First-principles data

crystal	symmetry	method	result	measured
orthorhombic BiCd2VO6	Cmc21	hybrid DFT (HSE06)	calculated least direct gap 3.56 eV	band gap 2.78 eV (powder, 295 K, diffuse reflectance)
orthorhombic TlI	Cmcm	r2SCAN, of the electrons alone	birefringence 0.116; refractive index 2.527	refractive index 2.78 (at 550 nm)